[PBE] ScB2C2 (space group Pbam): average volume per atom = 9.3 A^3/atom
[r2SCAN+U] rubidium manganese tribromide (space group Cmcm): average volume per atom = 30.2 A^3/atom; vs lab value: RbMnBr3 (P63/mmc): volume 31.43 Å³/atom (diffraction)
[r2SCAN+U] Co2NiTeO6 (space group R3): average volume per atom = 10.7 A^3/atom
[r2SCAN+U] FePdCl6 (space group C2): average volume per atom = 24.8 A^3/atom
[r2SCAN+rVV10] NaMnH3 (space group R-3m): average volume per atom = 9.8 A^3/atom
[r2SCAN] MoCoBa2O6 (space group I4/mmm): average volume per atom = 13.2 A^3/atom; vs lab value: MoCoBa2O6 (Fm-3m): volume 13.22 Å³/atom (diffraction)
[PBE] MgTb2 (space group I4/mmm): average volume per atom = 29.1 A^3/atom
[r2SCAN] Na4B2O5 (space group Cmcm): average volume per atom = 12.1 A^3/atom; vs lab value: Na4B2O5 (C2/c): volume 11.42 Å³/atom (diffraction)
[PBE] Ru2SnTeS2 (space group P2_1): average volume per atom = 19.0 A^3/atom
[r2SCAN] SnMnZr (space group P-62m): average volume per atom = 20.2 A^3/atom
[PBE] OsMoB4 (space group P-6m2): average volume per atom = 9.3 A^3/atom
[optB86b-vdW] Hg3Te2Br2 (space group C2): average volume per atom = 33.0 A^3/atom; vs lab value: Hg3Te2Br2 (I213): volume 31.01 Å³/atom (diffraction)
[PBE] Zr4Ge3As (space group Pm-3m): average volume per atom = 20.5 A^3/atom
[PBE] Mn2F5 (space group P-1): average volume per atom = 13.8 A^3/atom
[r2SCAN] lithium tetrahydridoborate (space group I-42m): average volume per atom = 7.6 A^3/atom
[r2SCAN+rVV10] SnIn2Br6 (space group R3): average volume per atom = 32.4 A^3/atom
[r2SCAN+U] AlMoO4 (space group C2/m): average volume per atom = 9.8 A^3/atom
[r2SCAN+U] RhNiSr2O6 (space group Fm-3m): average volume per atom = 12.0 A^3/atom
[r2SCAN] MnSrN2 (space group P2_1): average volume per atom = 14.0 A^3/atom
[PBE] PrSbTe (space group I4/mmm): average volume per atom = 30.8 A^3/atom
[r2SCAN] Ta2CuSe4 (space group Pmc2_1): average volume per atom = 20.7 A^3/atom
[r2SCAN] Tl3BS3 (space group C2/c): average volume per atom = 27.4 A^3/atom; vs lab value: Tl3BS3 (P21/m): volume 24.98 Å³/atom (diffraction)
[r2SCAN] ZrScMnF9 (space group P3m1): average volume per atom = 17.1 A^3/atom
[PBE] cubic CsSnBr3 (space group Pm-3m): average volume per atom = 41.0 A^3/atom